DFT results

Calculations on skutterudite CoP3 with AM05 yield a theoretical band gap of 0.00 eV. In experiments on CoP3 (Im-3), the optical gap is 0.45 eV (at an unstated temperature).
Calculations on CdCl2 [R-3m] (on the r2SCAN+rVV10 structure) with CAM-B3LYP yield a theoretical band gap of 7.81 eV. Experiment gives CdCl2 (R-3m) a band gap of 6.4 eV (single crystal, near-normal-incidence reflectance).
With G0W0 from r2SCAN, we obtain for LaRhO3 [Pnma] (on the r2SCAN structure) a theoretical band gap of 1.62 eV. When it is measured, the band gap is 1.35 eV.
With MS2, we obtain for In4Te3 [Pnnm] a theoretical band gap of 0.14 eV. Experiment gives it a band gap of 0.48 eV (In4Se3 type, orthorhombic, direct).
Calculations on NaBa2Cu3S5 [C2/m] (based on the r2SCAN crystal structure) with HISS yield a theoretical band gap of 2.00 eV.
With G0W0 from r2SCAN with spin-orbit coupling, we obtain for rock-salt CrN (based on the r2SCAN crystal structure) a theoretical band gap of 0.72 eV.
With B3LYP, we obtain for InSb2Se4Br [C2/m] (based on the r²SCAN-rVV10 crystal structure) (remark: it relaxed far from the starting structure) a theoretical band gap of 1.97 eV. Experimentally, it has a band gap of 1.35 eV (UV-vis diffuse reflectance).
Calculations on trirutile CoTa2O6 with r2SCAN0 yield a theoretical band gap of 5.08 eV. In the lab, it shows a band gap of 3.22 eV (trirutile, powder, UV-Vis diffuse reflectance).